Computed values

Compound, Case, measured, Functional, V/N [Å³ per atom]
Fe2P-type Pd2Si, -1% (10-10) biaxial strain, unstrained Pd2Si (P-62m): volume 13.94 Å³/atom (diffraction), PBEsol, 14